Calculated properties

When the Mn-Pd compound Mn$_{7}$Pd$_{9}$ (I4/mmm) is calculated with r2SCAN (remark: not the ground state), the volume is 15.0 Å³/atom.

We ran EAM (force field) on the Co-Cu-Pd compound CoCu$_{5}$Pd$_{3}$ (Imm2) and found that its volume is 12.9 Å³/atom.

We ran SCAN+rVV10 on MgCdZnTe$_{3}$ (magnesium cadmium zinc telluride) (P6$_{3}$mc) and found that its volume is 31.9 Å³/atom.

When SbOCl (P4/nmm) is calculated with SevenNet-l3i5 (machine-learned potential) (remark: doubtful: it relaxed to a cell whose proportions differ from the given one's by over 8%), the volume is 19.8 Å³/atom. As measured, SbOCl (P21/c) has a volume of 22.66 Å³/atom (diffraction).